DFT results

* bixbyite In2O3 (Ia-3): PET-OMat-S (machine-learned potential) volume 13.6 Å³ per atom; vs experiment: volume = 12.94 Å³/atom (diffraction)
* Ru1 Te1 Ti1 (F-43m), +4.5% equibiaxial strain in (111): DFT (r2SCAN) volume 19.9 Å³ per atom
* Ge3 Si1 Sn2 (Imm2), +1% equibiaxial strain in (001): DFT (PBEsol) volume 26.3 Å³ per atom
* Mg1 Mn1 O6 Ti2 (R3): rigid-ion Morse (force field) volume 10.9 Å³ per atom
* Br1 Cl5 Cs1 Rb1 Tl2 (Imm2): PET-OMat-S+D3(BJ) (machine-learned potential) volume 35.5 Å³ per atom
* ordered Hf0.5Zr0.5O2 (Pc), -1% equibiaxial strain in (100): DFT (LDA) volume 11.1 Å³ per atom
* Al4 C2 Ge1 (R3m), 6 GPa: DFT (r2SCAN) volume 13.5 Å³ per atom
* rock-salt CdTe: DFT (r2SCAN) volume 28.2 Å³ per atom; vs experiment: CdTe (F-43m): volume = 34.01 Å³/atom (diffraction)
* wurtzite ZnS (P6_3mc), -3.6% [11-20] uniaxial strain: Stillinger-Weber (force field) volume 19.6 Å³ per atom; vs experiment: unstrained ZnS (P63mc): volume = 19.81 Å³/atom (diffraction)
* Ni1 Pt1 Si1 (P6_3/mmc), 10 GPa: DFT (PBEsol) volume 11.9 Å³ per atom
* ordered Ge0.25Si0.75 (P3m1), -2.4% equibiaxial strain in (0001): CHGNet 0.3.0 (machine-learned potential) volume 20.6 Å³ per atom
* Ca1 O6 Pb1 Ti2 (P4/mmm): rSCAN volume 11.8 Å³ per atom
* Al1 Cu2 In1 Te4 (I-4): DFT (LDA) volume 27.5 Å³ per atom
* α-Al2O3, 10 GPa: rigid-ion Morse (force field) volume 8.1 Å³ per atom; vs experiment: Al2O3 (R-3c) at ambient pressure: volume = 8.47 Å³/atom (diffraction)
* WMoS2Se2 (P3m1): SevenNet-l3i5+D3(BJ) (machine-learned potential) volume 18.8 Å³ per atom
* D022-TiGa3: PET-MAD-S 1.6 (machine-learned potential) volume 15.4 Å³ per atom; vs experiment: volume = 15.75 Å³/atom (diffraction)